With PET-OMAD-S (machine-learned potential), we obtain for HfWGaC [P3̄m1] a volume per atom of 14.4 Å3/atom. Calculations on WMo2Se2Te4 [P3m1] (+2% biaxial strain in the (0001) plane) with rVV10 yield a volume per atom of 26.2 Å3/atom. With PET-OMAD-S (machine-learned potential), we obtain for BaMg₂As₂ [I4/mmm] a volume per atom of 25.2 Å3/atom. With HSE06, we obtain for ScSi2 [P6/mmm] a volume per atom of 16.8 Å3/atom. When ScSi2 (P6/mmm) is measured, the volume is 14.97 Å³/atom (diffraction). With B1WC, we obtain for Rb2AgInF6 [Fm-3m] a volume per atom of 17.6 Å3/atom. With PET-MAD-S 1.6 (machine-learned potential), we obtain for CsLiSnBr₄Cl₂ [C2] a volume per atom of 35.6 Å3/atom. With optB88-vdW, we obtain for Hf₃Se₄Te₂ [C2/m] ((100) in-plane biaxial strain of -3%) a volume per atom of 26.9 Å3/atom. Calculations on MoAlGe [P3₂12] with r2SCAN yield a volume per atom of 14.9 Å3/atom. With WC, we obtain for Rb₄I₃BrF₄ [Amm2] a volume per atom of 27.9 Å3/atom. With HSE12, we obtain for Cd₃HgTl₄Cl₄ [I4̄2m] a volume per atom of 31.3 Å3/atom. With MACE-MPA-0 (machine-learned potential), we obtain for NbAl₄ [R3̄m] a volume per atom of 17.0 Å3/atom. Calculations on Ag₂ScGaSe₄ [I4̄] with PBE0 yield a volume per atom of 26.5 Å3/atom. With PBEsol, we obtain for ordered Hf₀.₅Zr₀.₅O₂ [Pmmn] (superlattice, 2/2 stacking) a volume per atom of 11.0 Å3/atom. With mBEEF, we obtain for SrMgZnAl [F-43m] (at 1.5 GPa) a volume per atom of 22.9 Å3/atom. With HSE06, we obtain for Rb₃Al₂GaBi₃H₃ [R3] (+3% uniaxial strain parallel to [11̄00]) a volume per atom of 28.6 Å3/atom. With B3LYP, we obtain for Li2SOH2 [Pmn21] a volume per atom of 11.5 Å3/atom. With MS-B86bl, we obtain for RhPdZn₂ [P4/mmm] a volume per atom of 13.5 Å3/atom. Calculations on W₄C₃ [I4/mmm] with MACE-MPA-0 (machine-learned potential) yield a volume per atom of 11.3 Å3/atom. Calculations on InGa₅P₃Sb₃ [P3m1] (at a pressure of 3 GPa) with PBEsol yield a volume per atom of 23.9 Å3/atom. With LDA, we obtain for TiTa₄ [R3̄m] a volume per atom of 17.0 Å3/atom. Calculations on Fe2BiSbO8 [Immm] (+2.4% uniaxial strain along [100]) with SevenNet-0 (machine-learned potential) yield a volume per atom of 12.2 Å3/atom. Calculations on NiCu₂Sn [Amm2] with SOGGA yield a volume per atom of 13.1 Å3/atom. As measured, NiCu2Sn (Fm-3m) has a volume of 13.26 Å³/atom (diffraction). Calculations on BaYAuTe₃ [P2₁/m] with PET-OMAD-S (machine-learned potential) yield a volume per atom of 31.9 Å3/atom. Calculations on Zn₃InGaO₆ [R3m] with GAM yield a volume per atom of 12.6 Å3/atom. With r2SCAN+D3(BJ), we obtain for Mg₂Al₂Te₄Se [P3̄m1] (+0.5% uniaxial strain parallel to [11̄00]) a volume per atom of 28.4 Å3/atom. With r2SCAN, we obtain for Al₂B₃P₄As [R3m] a volume per atom of 15.5 Å3/atom. With r2SCAN+rVV10, we obtain for In5GaP4Sb2 [C222] a volume per atom of 27.2 Å3/atom. Calculations on CdZn₂S₃ [I4̄m2] ((001) in-plane biaxial strain of +2.25%) with LDA yield a volume per atom of 20.8 Å3/atom. Calculations on TiRh₂Sn [I4/mmm] with MS1 yield a volume per atom of 15.4 Å3/atom. With LDA, we obtain for SrMgGaAl₂ [Imm2] a volume per atom of 21.6 Å3/atom. Calculations on Ga₂AlP₂As [P3m1] ((0001) in-plane biaxial strain of +1.2%) with r2SCAN yield a volume per atom of 21.5 Å3/atom. Calculations on KLi2SbSe2S2 [Fmm2] with PBEsol yield a volume per atom of 24.9 Å3/atom.